{"formula": "Al3PAs2", "sg": "I-4m2, #119", "xc": "PBE", "shear sound speed (polycrystalline) [km s⁻¹]": 3.625, "Debye temperature from elastic wave velocities [K]": 424.2}
{"formula": "BiGaO3", "sg": "Pm-3m, #221", "xc": "SevenNet-l3i5 (machine-learned potential)", "average volume per atom [Å^3/atom]": 11.8}
{"formula": "ordered Sn0.25Si0.75", "sg": "P-3m1, #164", "case": "ε_biax = -1.5% in the (10-10) plane, all other strains zero", "xc": "PET-OMat-S (machine-learned potential)", "lowest zone-center optical phonon frequency (negative if imaginary) [1/cm]": 45.47}
{"formula": "ordered Ge0.2Si0.8C", "sg": "I-4, #82", "case": "under uniaxial strain of -2% in the [110] direction", "xc": "PET-MAD-S 1.6+D3(BJ) (machine-learned potential)", "energy difference ΔE with respect to the unstrained lattice [meV/atom]": 4.782, "σ (uniaxial, tension positive) [GPa]": -7.288}
{"formula": "InAl2GaO6", "sg": "R3", "case": "+2% biaxial strain in the (0001) plane", "xc": "PBE", "lattice strain perpendicular to the (0001) planes [%]": -1.220}
{"formula": "GeSb2S4", "case": "two-dimensional structure", "xc": "LDA", "average in-plane Young's modulus of the sheet [N/m]": 101.2}
{"formula": "YZrFe2Co2", "sg": "Imm2, #44", "xc": "PBE", "crystal density [g/cm³]": 7.597, "average nearest-neighbour interatomic distance [Å]": 2.613, "unit cell dimension a [Å]": 4.931, "lattice parameter b [Å]": 5.176, "length of lattice vector c [Å]": 7.017, "mean bond length between the Zr site and its 16 nearest neighbours [Å]": 2.978}
{"formula": "2H-SnS2", "sg": "P-3m1, #164", "xc": "PBE+D3(BJ)", "average volume per atom [Å^3/atom]": 22.5}
{"formula": "rutile SnO2", "case": "+0.5% biaxial strain parallel to (001)", "xc": "PBE", "remark": "without LO-TO splitting", "highest optical phonon frequency at Γ [1/cm]": 698, "experiment": "unstrained SnO2 (rutile, P42/mnm): highest zone-centre phonon = 779.2 cm⁻¹ (powder, Raman)"}
{"formula": "YScTa2O8", "sg": "I-4, #82", "xc": "PBE", "effective mass of electrons [m0]": 2.80}
{"formula": "TiVO4", "sg": "Pmn2_1, #31", "xc": "PBEsol", "net spin moment [μB per atom]": 0.17}
{"formula": "ordered Cd0.25Zn0.75S", "sg": "P3m1, #156", "case": "under uniaxial strain of +2.4% in the [0001] direction", "xc": "Stillinger-Weber (force field)", "energy difference ΔE with respect to the unstrained lattice [meV/atom]": 3.082, "σ (uniaxial, tension positive) [GPa]": 1.867}
{"formula": "LuGa2AlO6", "sg": "R3, #146", "xc": "PBE", "remark": "doubtful: it includes the strain energy of another functional's geometry", "formation energy from the elements [eV/atom]": -2.51}
{"formula": "Cu2O", "sg": "Pn-3m", "case": "-3% uniaxial strain along [111]", "xc": "rigid-ion Morse (force field)", "lowest zone-center optical phonon frequency (negative if imaginary) [1/cm]": -49.97}
{"formula": "WReS4", "case": "two-dimensional structure", "xc": "r²SCAN", "remark": "doubtful: the cell may not be fully relaxed", "average DOS within approximately ±0.2 eV of the Fermi level [states/eV per atom]": 0.550}
{"formula": "LaVO3", "sg": "Pm-3m, #221", "xc": "TPSS", "remark": "not the ground state", "average DOS within approximately ±0.2 eV of the Fermi level [states/eV per atom]": 0.629, "spin polarization around the Fermi energy [%]": 88.49}
{"formula": "Sb2SSeTe", "sg": "R3m, #160", "xc": "PBE+D3", "lowest zone-center optical phonon frequency (negative if imaginary) [1/cm]": 51.56}
{"formula": "wurtzite CdS", "sg": "P63mc", "case": "+2% biaxial strain in the (0001) plane", "xc": "MACE-MPA-0 (machine-learned potential)", "average volume per atom [Å^3/atom]": 26.9, "experiment": "unstrained CdS (P63mc): volume = 25.12 Å³/atom (diffraction)"}
{"formula": "Ba2TaZrO6", "sg": "P4/mmm, #123", "case": "under 5 GPa pressure", "xc": "PBEsol", "average DOS within approximately ±0.2 eV of the Fermi level [states/eV per atom]": 0.180}
{"formula": "wurtzite MgTe", "sg": "P63mc", "case": "at 1.5 GPa", "xc": "PBE", "unit cell dimension a [Å]": 4.547, "length of lattice vector c [Å]": 7.398, "crystal density [g/cm³]": 3.809, "average nearest-neighbour interatomic distance [Å]": 2.780, "smallest first-neighbour distance of tellurium [Å]": 2.780, "d_max from Te to its first coordination shell [Å]": 2.785, "experiment": "MgTe (wurtzite, P63mc) at ambient pressure: a = 4.529, c = 7.345 Å, density = 3.85 g/cm³"}
{"formula": "Ta5P6", "sg": "P6_3/mcm, #193", "xc": "LDA", "remark": "doubtful: it includes the strain energy of another functional's geometry", "formation energy from the elements [eV/atom]": -0.62}
{"formula": "VRuN2", "sg": "P-6, #174", "xc": "MACE-MPA-0 (machine-learned potential)", "formation energy from the elements [eV/atom]": -0.22}
{"formula": "Mn2PdZn", "sg": "P4/mmm, #123", "xc": "PET-OMat-S (machine-learned potential)", "remark": "not the ground state", "lowest zone-center optical phonon frequency (negative if imaginary) [1/cm]": 133.2}
{"formula": "MnCo6Pt", "sg": "P4/mmm, #123", "case": "+1.5% biaxial strain parallel to (100)", "xc": "PBEsol", "remark": "doubtful: the average over energy may be far from the value at the Fermi level itself, and can even change the other way", "average DOS within approximately ±0.2 eV of the Fermi level [states/eV per atom]": 1.627, "spin polarization around the Fermi energy [%]": -19.05}